First-principles data

[DFT (PBEsol)] BaAu3Cu2 [No. 191], at the lattice parameters of BaPt3Cu2: elastic stiffness coefficient c33 = 242.2 GPa, elastic stiffness coefficient c44 = 49.55 GPa, Poisson's ratio (Hill) = 0.349, v_L (polycrystal) = 4.131 km/s, polycrystalline shear wave velocity = 1.990 km/s, elastic Debye temperature θ_D = 256.0 K
[MACE-MPA-0 (machine-learned potential)] Cs2SnCl4I2 [No. 139]: elastic stiffness coefficient c44 = 5.71 GPa, Poisson's ratio (Hill) = 0.257, v_L (polycrystal) = 1.968 km/s, polycrystalline shear wave velocity = 1.125 km/s, elastic Debye temperature θ_D = 109.6 K
[DFT (r2SCAN)] CoPdB2 [No. 14], under uniaxial strain of +2% in the [010] direction: density of states within about 0.4 eV of the Fermi energy = 0.461 states/eV per atom
[DFT (r2SCAN)] Hf2ZrVMn2Si4 [Cm], +1.6% uniaxial strain along [010] (remark: doubtful: the average over energy may be far from the value at the Fermi level itself, and can even change the other way): density of states within about 0.2 eV of the Fermi energy = 0.627 states/eV per atom
[DFT (PBEsol)] LaPd4Al3 [C2/m] (remark: doubtful: it relaxed to a cell whose proportions differ from the given one's by over 8%): volume = 17.3 Å³/atom
[DFT (r2SCAN)] Ti2Al2C3 [No. 12], [001], [010] shear strain component = +6.75%: density of states within about 0.2 eV of the Fermi energy = 0.323 states/eV per atom, strain energy = 17.91 meV atom⁻¹, shear stress σ_s = 7.471 GPa
[HSE12s] VAu4 [No. 12]: density of states within about 0.4 eV of the Fermi energy = 0.237 states/eV per atom, largest local magnetic moment (spin contribution) = 2.589 μB; vs observed: VAu4 (I4/m): ordered moment 1 μB (for V, pulsed-field magnetization)
[rigid-ion Morse (force field)] ilmenite-type zinc metagermanate, [1-100], [0001] shear strain component = +4.5%: strain energy = 3.416 meV atom⁻¹, shear stress σ_s = 2.450 GPa
[hybrid DFT (HSE06)] Rb2ReCl6 [Fm-3m], on the lattice of K2ReCl6: magnetic moment = 0.33 μB per atom
[hybrid DFT (HSE06)] Pb3SnCd2Te6 [P-3m1], P-3m1 order with 17% unlike pairs: enthalpy of formation = -0.40 eV per atom
[DFT (PBEsol)] Hf2Si3Ge [No. 38]: enthalpy of formation = -0.63 eV per atom
[DFT (PBEsol)] SrCd2F6 [No. 12]: volume = 17.2 Å³/atom
[evGW@r2SCAN] SrInAlS4 [No. 125]: calculated direct band gap = 4.621 eV
[DFT (PBEsol)] MnFe3CoNi3 [No. 44]: magnetic moment = 1.43 μB per atom
[DFT (r2SCAN)] FeRh4ZnCd2 [P4/mmm] (remark: not the ground state; without LO-TO splitting): top zone-centre optical mode = 235 cm-1
[WC] TiPd2 [No. 139], under uniaxial strain of +1.5% in the [100] direction: density of states within about 0.2 eV of the Fermi energy = 0.664 states/eV per atom, Fermi-surface average of v_F = 3.362 10⁵ m/s